DFT results

Crystal  Symmetry  Case  Method  Remark  Result  lab value
FeAsS4  C2/m  -  r²SCAN+rVV10  not the ground state  net magnetization 0.17 Bohr magnetons per atom  -
rhombohedral CsCO₃  R3̄c, #167  -  HSE06 hybrid DFT  -  heat of formation -1.26 eV/atom  -
monoclinic Sc₃BiSe₄Cl₄  Cm, #8  -  r²SCAN+D3(BJ)  -  mean separation ⟨d⟩ between bismuth and its 6 closest neighbors 2.863 angstrom; mean separation ⟨d⟩ between scandium and its 6 closest neighbors 2.642 angstrom  -
CuAl2Se3I  Cm  -  DFT (PBEsol)  doubtful  average high-frequency dielectric constant 6.862; long-wavelength refractive index n∞ averaged over polarisation directions 2.620  -
monoclinic ScIn₂AlO₆  C2/m, #12  -  DFT (PBEsol)  -  calculated Eg 1.61 eV  -
hexagonal PtNi₅  P6̄m2, #187  (0001) plane strained biaxially by +0.75%  HSE06 hybrid DFT  -  calculated Eg 0.00 eV  -
WCu2Ni  I4/mmm  -  HISS  -  electronic density of states near the Fermi level (within about 0.2 eV) 0.414 states/eV per atom; Fermi velocity averaged over the Fermi surface 3.877 10⁵ m/s  -
Zr3SeTe5  P3m1  +0.8% biaxial strain in the (0001) plane  rVV10  -  volume per atom 30.8 A^3/atom  -
rhombohedral graphite (carbon)  R3̄m, #166  external pressure of 4.5 GPa  GFN1-xTB (tight binding)  -  lowest optical-branch frequency at the BZ center (negative for an imaginary mode) 752.7 cm^-1  -
PbFCl-type SrFI  -  -  evGW0@r²SCAN  -  calculated lowest direct bandgap 7.077 eV  -
In2Ga3BP6  Pmm2  on the lattice of In2Ga3BAs6  r2SCAN meta-GGA  without LO-TO splitting  highest-frequency Γ mode without LO–TO splitting 564 cm^-1  -
cubic MgScAgNi  F4̄3m, #216  -  HSE06 hybrid DFT  -  volume per atom 17.1 A^3/atom  -
monoclinic YAgPb₂S₄  P2/m, #10  -  HSE06 hybrid DFT  -  heat of formation -0.98 eV/atom  -
rhombohedral LaPt₂Al  R3̄m, #166  -  PET-OMAD-S (machine-learned potential)  -  heat of formation -1.04 eV/atom  -
Ba2SiF8  C2/m  -  PBEsol+D3  -  electron effective mass 0.55 m0  -
orthorhombic ScGaAlN₃  Imm2, #44  ε_[010] = +0.75%, uniaxial  PET-OMat-S (machine-learned potential)  -  E(ε) − E(0) 0.416 meV atom⁻¹; σ_uniaxial (tensile > 0) 1.777 GPa  -
cubic Pt₄TiGa₃Ge₄  P4̄3m, #215  -  DFT (PBEsol)  -  bulk modulus B 135 GPa  -
monoclinic Sc₄SbTe₄  C2/m, #12  -  PET-MAD-S 1.6 (machine-learned potential)  without LO-TO splitting  highest-frequency Γ mode without LO–TO splitting 222 cm^-1  -
hexagonal ScTiB₄  P6/mmm, #191  -  PET-MAD-S 1.6 (machine-learned potential)  -  modulus of rigidity (Hill average) 202.7 GPa; Young's modulus E in the Hill approximation 446.8 GPa; single-crystal elastic constant C11 488.9 GPa; single-crystal elastic constant C12 30.24 GPa; single-crystal elastic constant C13 67.03 GPa; single-crystal elastic constant C33 382.9 GPa  -
hexagonal Hf₄AlSnC₂  P6̄m2, #187  -  PET-OMAD-S (machine-learned potential)  -  bulk modulus B 131 GPa  -
orthorhombic RuCu  Amm2, #38  -  SevenNet-l3i5 (machine-learned potential)  -  modulus of rigidity (Hill average) 52.00 GPa; Young's modulus E in the Hill approximation 143.8 GPa; VRH Poisson's ratio 0.383; longitudinal wave speed cL in a polycrystal 5.120 km s⁻¹; polycrystalline transverse sound velocity 2.229 km s⁻¹; θD from the mean sound velocity 318.3 K  -
tetragonal Cr₇Ir  I4/mmm, #139  -  DFT (PBEsol)  doubtful  calculated Eg 0.00 eV  -
monoclinic Ag₂Al₂S₃O  Pc, #7  -  r2SCAN meta-GGA  -  hole effective mass (harmonic mean over directions) 1.079 m0; frequency of the highest optical mode at Γ in the computed cell 849.4 cm^-1; E_mix (ref. AgAlO₂ and AgAlS₂, both Pna21) 16.95 meV atom⁻¹  -
RbCa2Cl5  Immm  at 6 GPa  r²SCAN+D3(BJ)  -  ε(0) 5.9  -
cubic ScNiAs  F4̄3m, #216  (001) plane strained biaxially by -1.5%  PBEsol+DMFT  -  largest screened d-shell local moment in the paramagnetic phase 0.000 Bohr magnetons; maximum equal-time d-shell moment 0.966 Bohr magnetons  -
Ca2Sn3PbTe6  C2  -  optB88-vdW  -  calculated Eg 0.78 eV  -
monoclinic Rb₃Sc₃Te₄Se₂  C2/m, #12  -  DFT-LDA  -  hole effective mass (harmonic mean over directions) 0.310 m0  -
cubic Cs₂AuI  Fm3̄m, #225  -  DFT (PBEsol)  -  ε(0) 8.7  -
monoclinic Sr₄TiSnO₈  C2/m, #12  -  LDA+U  doubtful  hole effective mass (harmonic mean over directions) 1.831 m0  -
rhombohedral MgGa₂HfO₆  R3, #146  +2.4% strain along [112̄0], no Poisson relaxation  r2SCAN meta-GGA  -  calculated lowest direct bandgap 4.199 eV  -
trigonal ordered Ga₀.₅Al₁.₅NAs  P3m1, #156  -  HSE06 hybrid DFT  -  lowest optical-branch frequency at the BZ center (negative for an imaginary mode) 59.75 cm^-1  -
orthorhombic SrGa₂Te₄  Cccm, #66  -  r2SCAN meta-GGA  -  volume per atom 33.8 A^3/atom  volume 32.54 Å³/atom (diffraction)